| Crystal | Symmetry | Case | Functional | Volume [Å³/atom] | expt. |
|---|---|---|---|---|---|
| CaV4O9 | P4/n | - | r2SCAN+U | 12.3 | volume = 12.42 Å³/atom (diffraction) |
| Sb2SiS5 | No. 15 | - | r2SCAN+rVV10 | 27.8 | - |
| YZrIrO6 | No. 29 | - | r2SCAN | 12.3 | - |
| RhPdGe | Pnma | no spin | r2SCAN | 14.4 | - |
| ZrMoN2 | No. 194 | - | r2SCAN | 10.9 | - |
| PaIr3B2 | No. 10 | without spin polarization | r2SCAN | 14.6 | - |
| Zn3Sb2P4 | No. 24 | - | r2SCAN+rVV10 | 21.0 | - |
| Ti2FeCoSi | No. 8 | - | r2SCAN | 13.1 | - |
| ordered BeTe0.5Se0.5 | No. 129 | - | r2SCAN+rVV10 | 24.7 | - |
| post-titanite CaGe2O5 | - | - | r2SCAN | 10.9 | CaGe2O5 (P1): volume = 11.28 Å³/atom (diffraction) |
| SrY2ZnO5 | No. 62 | - | r2SCAN | 14.9 | - |
| Zn3Bi | Cmcm | - | r2SCAN+rVV10 | 20.4 | - |